Fe2Al3Si (Fd-3m): theory against experiment

Lattice constant a
- calculated, DFT-PBE: 10.75 Å
- calculated, DFT-r2SCAN: 10.67 Å
- experiment: 10.806 Å (single crystal, single-crystal X-ray diffraction)